RPBE run on rhombohedral RuMnO3 (R3c), +2% equibiaxial strain in (0001), other strain components zero (remark: doubtful) finished: net moment = 0.6 μB/atom
r2SCAN+rVV10 run on monoclinic VZrHf2O8 (C2/m) finished: net moment = 0.1 μB/atom
PBEsol run on VYS6, two-dimensional (2D) nanosheet, +4.8% equibiaxial in-plane strain finished: mean distance to the nearest neighbour = 2.284 Å, height between the outermost atoms = 5.965 Å, shortest distance from V to its first shell of neighbours = 2.414 Å, longest distance from V to its first shell of neighbours = 2.717 Å
PBE run on wurtzite InN (P63mc), -0.75% biaxial strain in the (10-10) plane finished: lattice constant c = 5.734 Å, density = 6.756 g/cm³, mean distance to the nearest neighbour = 2.173 Å, shortest distance from N to its first shell of neighbours = 2.173 Å, longest distance from N to its first shell of neighbours = 2.180 Å, strain normal to the (10-10) plane = 0.654 %; vs experimental value: unstrained InN (hexagonal, P63mc): density 6.88 g/cm³ (298 K); unstrained InN (wurtzite, P63mc): a = 3.54, c = 5.71 Å
rigid-ion Morse (force field) run on monoclinic SnO2 (C2/c) finished: volume = 17 Å³/atom; vs experimental value: SnO2 (P42/mnm): volume 11.92 Å³/atom (diffraction)
PBEsol run on rhombohedral Sn2CdMgO6 (R3), +4.5% axial strain in the [0001] direction finished: hole mass (harmonic mean over directions) = 2.096 m_e, energy relative to the unstrained cell = 11.08 meV/atom, uniaxial stress, positive in tension = 6.785 GPa
PBEsol run on monoclinic CdZn2Mg3O6 (Pm), -2.4% axial strain along [010] at fixed cross-section finished: energy relative to the unstrained cell = 4.662 meV/atom, uniaxial stress, positive in tension = -4.715 GPa
BLYP run on tetragonal MnCuTlN2 (P-4m2) finished: net moment = 0.5 μB/atom
PBEsol run on Ge3SiC (R3m) finished: energy of formation = 0.5 eV/atom
PET-OMAD-S (machine-learned potential) run on MgZn2O3 (Imm2), +5.4% shear strain between [001] and [100] finished: energy relative to the unstrained cell = 6.687 meV/atom, shear stress = 3.379 GPa
LDA run on body-centered cubic Au (remark: doubtful) finished: density = 19.34 g/cm³, mean distance to the nearest neighbour = 2.801 Å, mean distance from the Au site to its 8 nearest neighbours = 2.801 Å; vs experimental value: Au (fc cubic, Fm-3m): density 19.3 g/cm³ (293 K)
PBE run on hexagonal NbMoN2 (P-6m2) finished: density of states within about 0.2 eV of the Fermi level = 0.481 states/eV per atom, mean Fermi velocity = 3.694 10⁵ m/s
HSEsol run on hexagonal ordered W0.5Mo0.5O2 (P-6m2) finished: calculated smallest direct gap = 2.082 eV
PBE run on orthorhombic ordered W0.5Mo0.5O3 (Amm2), at 4.5 GPa finished: volume = 14 Å³/atom
PBEsol run on orthorhombic V2PbO6 (Pnma), shear strain of +3.6% between the [001] and [010] directions finished: mean distance to the nearest neighbour = 1.804 Å, shortest distance from O to its first shell of neighbours = 1.615 Å, longest distance from O to its first shell of neighbours = 2.043 Å
PBE+D3(BJ) run on orthorhombic BeBr2 (Ibam), -1.5% axial strain in the [001] direction finished: longest distance from Br to its first shell of neighbours = 2.185 Å, mean transverse strain = 0.346 %
WC run on trigonal RuMo (P-3m1) finished: density of states within about 0.2 eV of the Fermi level = 1.052 states/eV per atom
PBEsol run on Ti2Ru3RhAl2 (P4/mmm), +1% biaxial strain in the (001) plane finished: density of states within about 0.2 eV of the Fermi level = 0.359 states/eV per atom, energy relative to the unstrained cell = 3.192 meV/atom, mean in-plane stress, positive in tension = 4.253 GPa
PBEsol run on hexagonal ZrY2Ba (P-6m2), -1% axial strain in the [1-100] direction finished: mean transverse strain = 0.288 %
RPBE run on MnFeBr4, sheet, +4% uniaxial strain in its plane, at right angles to a shortest lattice vector, other dimensions held finished: density of states at the Fermi level = 0.843 states/eV per atom, spin polarisation near the Fermi level = -100 %, largest spin moment on one atom = 4.369 μB
PET-MAD-S 1.6 (machine-learned potential) run on tetragonal Hg2B (P42/mnm) finished: shear modulus (Hill average) = 22.26 GPa, Young's modulus (Hill average) = 61.01 GPa
rigid-ion Morse (force field) run on rhombohedral ordered Sr0.5Ca0.5O (R-3m), at 6 GPa finished: lowest optical phonon at the zone centre (negative if imaginary) = 182.7 cm⁻¹
PET-MAD-S 1.6 (machine-learned potential) run on orthorhombic In10Rh2ZrCa (Pmmm), -2.4% axial strain in the [001] direction finished: energy relative to the unstrained cell = 3.969 meV/atom, uniaxial stress, positive in tension = -2.338 GPa
optB88-vdW run on rhombohedral Al2LuLaO6 (R3), +1% equibiaxial strain in (0001), other strain components zero finished: calculated band gap = 5.3 eV
PBE+D3(BJ) run on 4H-SnS2 (P63mc), (0001) biaxial strain, ε = -0.8% finished: energy relative to the unstrained cell = 1.368 meV/atom, mean in-plane stress, positive in tension = -1.225 GPa
MACE-MPA-0 (machine-learned potential) run on monoclinic Hg2Li4SiGeO8 (Pm) finished: volume = 12 Å³/atom
rigid-ion Morse (force field) run on rhombohedral SnMnO3 (R3c) (remark: without LO-TO splitting) finished: top optical phonon = 799 cm-1
PBEsol run on orthorhombic Nb3W2 (Fmmm) finished: lattice constant a = 3.204 Å, lattice constant b = 4.530 Å, lattice constant c = 22.94 Å, density = 12.90 g/cm³, mean distance to the nearest neighbour = 2.741 Å, shortest distance from W to its first shell of neighbours = 2.692 Å
PBE run on trigonal ordered Ga0.5Al0.5N (P3m1), +2.4% axial strain in the [1-100] direction finished: lattice constant a = 3.224 Å, lattice constant c = 15.35 Å, density = 4.565 g/cm³, mean distance to the nearest neighbour = 1.928 Å, shortest distance from N to its first shell of neighbours = 1.909 Å, longest distance from N to its first shell of neighbours = 1.989 Å
PET-MAD-S 1.6 (machine-learned potential) run on Nb6AlBi (Pm-3) finished: energy of formation = -0.1 eV/atom
HSE06@PBE run on t-HfO2, +2.25% equibiaxial strain in (001), other strain components zero finished: calculated smallest direct gap = 6.323 eV; vs experimental value: unstrained HfO2 (phase not stated): smallest direct gap 5.9 eV
LDA run on Ba4PbSn5O15 (P4/mmm), +6.75% shear strain between [100] and [001] finished: mean electron mass = 0.21 m_e